{"compound": "C1 N1 Ta2", "space_group": "P4/nmm, No. 129", "system": "biaxial ε∥ = +3%, (100) plane", "method": "DFT (PBE)", "c-axis lattice parameter [Å]": 9.211, "density [g/cm³]": 14.05, "average nearest-neighbor distance ⟨dNN⟩ [Å]": 2.222, "shortest C nearest-neighbour distance [Å]": 2.209, "first-shell C bond distance (max.) [Å]": 2.244, "strain perpendicular to the (100) plane [%]": -2.075}
{"compound": "O6 Pb2 Sc1 Ta1", "space_group": "P4/mmm, No. 123", "method": "DFT (r2SCAN)", "remark": "without LO-TO splitting", "top zone-centre optical mode [cm-1]": 768, "observed": "O6 Pb2 Sc1 Ta1 (Fm-3m): highest zone-centre phonon = 823 cm⁻¹ (single crystal, Raman scattering)"}
{"compound": "Hf1 O4 Sn1", "space_group": "Pmc21, No. 26", "system": "lattice fixed to that of HfTiO4", "method": "DFT (PBEsol)", "average nearest-neighbor distance ⟨dNN⟩ [Å]": 1.967, "average distance from the Sn site to its 5 nearest neighbors [Å]": 2.018}
{"compound": "Al1 Ga1 N2", "space_group": "P-6m2, No. 187", "method": "DFT (PBEsol)", "V/N [Å³/atom]": 10.5}
{"compound": "Ga1 Ge1 Ta3 V3", "space_group": "R3, No. 146", "method": "PET-MAD-S 1.6 (machine-learned potential)", "c44 [GPa]": 74.57, "ν_VRH": 0.317, "polycrystalline longitudinal sound velocity [km s⁻¹]": 4.741, "transverse wave speed cT in a polycrystalline solid [km s⁻¹]": 2.455, "θD from the mean sound velocity [K]": 329.6}
{"compound": "Li2 Na3 O4 V1", "space_group": "Pmn21, No. 31", "method": "PBE+U", "total magnetic moment per atom [μ_B/atom]": 0.20}
{"compound": "Ga1 N3 Sc2", "space_group": "P63/mmc, No. 194", "method": "DFT (r2SCAN)", "energy difference ΔE with respect to the P3m1 arrangement having 17% dissimilar-atom pairs [meV per atom]": -0.255}
{"compound": "Ge1 Si11", "space_group": "Pmm2, No. 25", "method": "DFT (PBEsol)", "remark": "doubtful", "average electron effective mass [mₑ]": 0.26}